Calculated properties

formula & space group & system & theory & result & observed \\
\hline
Sn$_3$Cd$_3$Hg$_2$Rh$_8$ & Pm-3m, No. 221 & - & r2SCAN & shear modulus μ 61 GPa; modulus of elasticity 163 GPa & - \\
Sc$_2$RbCl$_2$F$_5$ & I4/mmm, No. 139 & temperature: 200 & Boltzmann equation in PET-MAD, on a structure that the potential relaxed and DFT didn't & phonon MFP at 50% of cumulative κ$_L$ at 200 K from the Boltzmann transport equation with an MLIP 7.4 nm & - \\
IrSI & F-43m & - & r2SCAN+D3 & average volume per atom 25 Å3/atom & - \\
ReNdB$_2$O$_8$ & P-1, No. 2 & - & r2SCAN+rVV10 & E$_{form}$ -2.6 eV atom⁻¹ & - \\
rhombohedral BiAlO3 & R3c & - & HSE06 & theoretical minimum direct band gap 4.11 eV & - \\
GdLiCl$_4$ & I4$_1$/a, No. 88 & - & r2SCAN+rVV10 & average volume per atom 23 Å3/atom & volume 22.91 Å³/atom (diffraction) \\
Fe$_4$ScY & F-43m, No. 216 & - & r2SCAN & largest atom-resolved magnetic moment 2.54 Bohr magnetons; saturation magnetisation μ_0M_s 0.89 T; magnitude of the spin polarisation P at the Fermi energy 63 %; lowest energy among non-FM spin configurations, referenced to FM 74 meV per magnetic atom & - \\
OsCuSr$_2$O$_6$ & I4/m, No. 87 & - & r2SCAN & average volume per atom 12 Å3/atom & - \\
K2SbAs3Te2 & P-1 & - & HSE06 & theoretical E$_g$ 1.5 eV & - \\
trigonal rubidium hexafluorogermanate & - & - & PBE0 & theoretical minimum direct band gap 9.33 eV; ρ 4.01 g/cm^3; energy above the convex hull of competing phases 7 meV per atom & - \\
(C$_2$H$_6$O)(Cl$_2$) & P2$_1$/m, No. 11 & - & r2SCAN+D4 & magnetic moment per atom 0.0 Bohr magnetons per atom & - \\
MnCaO$_4$ & I4$_1$/a, No. 88 & - & r2SCAN & average volume per atom 12 Å3/atom & - \\